crystal & symmetry & system & expt. & theory & result \\
\hline
CuAu2TaSe4 & P-42m & - & - & DFT (PBE) & crystal density 7.33 g/cm3; decomposition energy ΔE_d (compound minus competing phases) 6 meV per atom; crystal binding energy relative to isolated atoms 3.94 eV atom⁻¹ \\
geikielite (MgTiO3) & - & - & - & derived from a calculation of effective masses (r²SCAN on HSE06's structure, without spin-orbit coupling) & n-type Fermi surface complexity factor N_v*K* 6.7 \\
ThSbAs & Pnma & - & - & r2SCAN meta-GGA & mean atomic volume 27.1 Å³/atom \\
TlCdBO3 & P213 & - & - & HSE06 hybrid DFT & formation energy per atom -1.57 eV atom⁻¹ \\
Na2TlSb & Fm-3m & - & - & HSE06 hybrid DFT & mean atomic volume 27.0 Å³/atom \\
Na2AuBi & Cmcm & - & - & PET-OMAD, quasi-harmonic to first order (on a structure that the potential relaxed and DFT didn't) & direction-averaged linear CTE at room temperature (MLIP) 38.5 ×10⁻⁶ K⁻¹; mean Grüneisen constant at room temperature using a machine-learned force field 1.76; a-axis CTE at room temperature (MLIP) 62.9 ×10⁻⁶ K⁻¹; b-axis CTE at room temperature (ML potential) 11.1 ×10⁻⁶ K⁻¹; α_c (300 K, MLIP) 41.6 ×10⁻⁶ K⁻¹ \\
GaAlO3 & R-3 & - & GaAlO3 (alloy, R-3c): band gap 6.45 eV (film, XPS energy-loss onset) & HSE06 hybrid DFT & calculated band gap 6.08 eV \\
Sr2IrH5 & I4mm & temperature: 600, doping: 20 & - & scattering in proportion to the density of states in r²SCAN with spin-orbit coupling & n-type Seebeck coefficient S (n = 10²⁰ cm⁻³, T = 600 K, scattering rate ∝ DOS) -215 uV/K; p-type Seebeck coefficient S (10²⁰ cm⁻³, 600 K, DOS-proportional scattering) 218 uV/K \\
K2ZnO2 & Ibam & temperature: 300 & - & Boltzmann equation in PET-MAD (on a structure that the potential relaxed and DFT didn't) & isotropic average of the lattice thermal conductivity κ_l at room temperature from MLP-based BTE calculations 1.40 W/m·K; maximum directional lattice thermal conductivity κ_lat at room temperature (BTE with MLIP force constants) 2.00 W/m·K; MLIP-BTE phonon thermal conductivity at room temperature, minimised over all directions 0.90 W/m·K; κ_L anisotropy (max/min) at room temperature from the phonon BTE with an ML potential 2.31; directionally averaged lattice thermal conductivity κ_L of the isotopically pure crystal at room temperature from the phonon BTE with an ML potential 1.40 W/m·K; mean ratio of phonon linewidth to phonon frequency at room temperature from the Boltzmann equation with MLIP force constants 7.8 % \\
K2InBr3 & Cmcm & - & - & vdW-DF-cx & mean atomic volume 34.2 Å³/atom \\
antiperovskite La3AlN & - & - & - & r²SCAN, from the Fermi surface & average Drude plasma frequency 3.29 eV \\
LaNi4Ga & P-6m2 & - & - & r2SCAN meta-GGA & mean atomic volume 14.7 Å³/atom \\